Computed values

## cubic Laves phase TmPt2
HSEsol results
lattice constant a: 7.517 Å
lab value: a = 7.556 Å (MgCu2 type (C15))

## Tl4CdI6 (space group P4/mnc)
OFR2 results
lattice constant a: 9.070 Å
cell length c: 9.662 Å
lab value: a = 9.232, c = 9.601 Å (293 K, diffraction)

## CoPS3 (cobalt phosphorus trisulfide) (space group C2/m)
r²SCAN results
lattice constant a: 5.915 Å
unit-cell edge length b: 10.226 Å
cell length c: 6.870 Å
beta: 106.98 deg
lab value: a = 5.899, b = 10.214, c = 6.666 Å (298 K, synchrotron powder XRD, on the paper's own axes)

## ZnTe (space group F-43m)
BEEF-vdW results
lattice constant a: 6.231 Å
lab value: a = 6.101 Å (zincblende, 298 K)

## berthierite (FeSb2S4) (space group Pnma)
LDA results
lattice constant a: 10.915 Å
unit-cell edge length b: 3.564 Å
cell length c: 13.275 Å
lab value: a = 11.423, b = 3.765, c = 14.174 Å (diffraction, on the paper's own axes)

## calomel (mercury(I) chloride)
optB86b-vdW results
lattice constant a: 4.472 Å
cell length c: 11.019 Å
lab value: a = 4.48, c = 10.906 Å

## monoclinic NiP2 (space group C2/c)
LDA results
lattice constant a: 6.276 Å
unit-cell edge length b: 5.525 Å
cell length c: 5.535 Å
beta: 119.67 deg
lab value: a = 6.374, b = 5.616, c = 5.629 Å (single crystal, 100 K, single-crystal X-ray diffraction, on the paper's own axes)

## CaB6 (calcium hexaboride) (space group Pm-3m)
LDA results
lattice constant a: 4.088 Å
lab value: a = 4.145 Å (cubic)

## CsBi3Se5 (space group Pnma)
revPBE+D3 results
lattice constant a: 22.498 Å
unit-cell edge length b: 4.118 Å
cell length c: 12.355 Å
lab value: a = 22.74, b = 4.171, c = 12.472 Å (293 K, diffraction, on the paper's own axes)

## PrFe4P12 (space group Im-3)
BEEF-vdW results
lattice constant a: 7.829 Å
lab value: a = 7.815 Å (filled skutterudite)

## BiTeI (space group P3m1)
PBE+D3 results
lattice constant a: 4.343 Å
cell length c: 6.831 Å
lab value: a = 4.339 Å

## epsilon-Cu3Sn (space group Cmcm)
RPBE results
lattice constant a: 5.601 Å
unit-cell edge length b: 49.271 Å
cell length c: 4.380 Å
lab value: a = 5.519, b = 47.768, c = 4.332 Å (293 K, diffraction, on the paper's own axes)

## Mn5Si3-type Y5Si3
optB86b-vdW results
lattice constant a: 8.415 Å
cell length c: 6.325 Å
lab value: a = 8.429, c = 6.352 Å (Mn5Si3 type)

## SrTa2O6 (strontium metatantalate) (space group Pnma)
revPBE results
lattice constant a: 11.232 Å
unit-cell edge length b: 7.745 Å
cell length c: 5.717 Å
lab value: a = 11.013, b = 7.632, c = 5.621 Å (diffraction, on the paper's own axes)

## forsterite (magnesium orthosilicate) (space group Pnma)
GGA-PBEsol results
lattice constant a: 10.206 Å
unit-cell edge length b: 5.987 Å
cell length c: 4.763 Å
lab value: a = 10.208, b = 5.985, c = 4.753 Å (295 K, diffraction, on the paper's own axes)

## pyrite-type MnTe2 (space group Pa-3)
r²SCAN+D4 results
lattice constant a: 6.908 Å
lab value: a = 6.957 Å (cubic)

## lithium calcium aluminum fluoride (LiCAF)
HSE results
lattice constant a: 5.018 Å
cell length c: 9.689 Å
lab value: a = 5.02, c = 9.67 Å (colquiriite)

## B2 rhodium aluminide
r²SCAN-L results
lattice constant a: 2.989 Å
lab value: a = 2.99 Å (CsCl type)

## zinc-blende HgSe (space group F-43m)
GGA-PBEsol results
lattice constant a: 6.136 Å
lab value: a = 6.085 Å (zincblende, 293 K)

## orthorhombic perovskite scandium aluminate
r²SCAN results
lattice constant a: 5.223 Å
unit-cell edge length b: 7.211 Å
cell length c: 4.928 Å
lab value: a = 5.232, b = 7.204, c = 4.937 Å (diffraction, on the paper's own axes)

## H3PO4 (space group P21/c)
LDA results
lattice constant a: 5.754 Å
unit-cell edge length b: 4.612 Å
cell length c: 11.063 Å
beta: 96.14 deg

## ScAu (space group Pm-3m)
LDA results
lattice constant a: 3.320 Å
lab value: a = 3.369 Å (experimental lattice constant quoted from earlier work)

## LiEuPSe4 (space group Ama2)
optB88-vdW results
lattice constant a: 9.772 Å
unit-cell edge length b: 9.875 Å
cell length c: 7.361 Å
lab value: a = 10.559, b = 10.415, c = 6.492 Å (crystal structure refinement, on the paper's own axes)

## ICl (space group P21/c)
LDA results
lattice constant a: 11.216 Å
unit-cell edge length b: 4.174 Å
cell length c: 11.593 Å
beta: 118.15 deg